Computed values

crystal; symmetry; system; theory; remark; result; measured
Cu2AlGaO4; P-3m1; -; PBE; doubtful; hole effective mass (harmonic mean over directions) 7.274 m_e; -
CdI2-type MgCl2; -; +1% biaxial strain parallel to (0001); r²SCAN+D3(BJ); -; "hole effective mass (harmonic mean over directions) 1.312 m_e; E(ε) − E(0) 1.245 meV atom⁻¹; mean in-plane normal stress in the tension-positive convention 0.891 GPa"; -
Sc2InAl2N5; R-3m; +1.5% biaxial strain parallel to (0001); PBEsol; -; "hole effective mass (harmonic mean over directions) 0.613 m_e; E(ε) − E(0) 7.105 meV atom⁻¹; mean in-plane normal stress in the tension-positive convention 7.397 GPa"; -
Ti2Si3C5; R3m; -0.8% uniaxial strain along [1-100]; PBEsol; doubtful; hole effective mass (harmonic mean over directions) 1.344 m_e; -
MgLaAlO4; I4mm; -; LDA; -; hole effective mass (harmonic mean over directions) 2.214 m_e; -
YSc5In2N8; R3m; +3% [11-20] uniaxial strain; r2SCAN; -; "hole effective mass (harmonic mean over directions) 0.496 m_e; E(ε) − E(0) 10.89 meV atom⁻¹; σ (uniaxial, tension positive) 9.422 GPa"; -
GaAl7N8; P4/mmm; -; PBEsol; doubtful; hole effective mass (harmonic mean over directions) 0.592 m_e; -
WMoS2Te2; Cm; +0.75% biaxial strain parallel to (100); r2SCAN; -; hole effective mass (harmonic mean over directions) 1.222 m_e; -
2H-WSe2; P63/mmc; -1% biaxial strain in the (0001) plane; PBEsol; -; hole effective mass (harmonic mean over directions) 0.893 m_e; WSe2 (monolayer, P63/mmc): hole mass = 0.45 m_e (monolayer, temperature dependence of Shubnikov-de Haas oscillation amplitude)
Ca2TiPtO6; C2/m; +1% biaxial strain in the (010) plane, other dimensions held; PBEsol; -; "hole effective mass (harmonic mean over directions) 2.841 m_e; E(ε) − E(0) 2.528 meV atom⁻¹; mean in-plane normal stress in the tension-positive convention 4.064 GPa"; -
GeSiO4; Imm2; at 5 GPa; PBE; doubtful; hole effective mass (harmonic mean over directions) 1.962 m_e; -
W3MoSe5Te3; P3m1; shear strain of +3% between the [11-20] and [0001] directions; rev-vdW-DF2; doubtful; hole effective mass (harmonic mean over directions) 1.271 m_e; -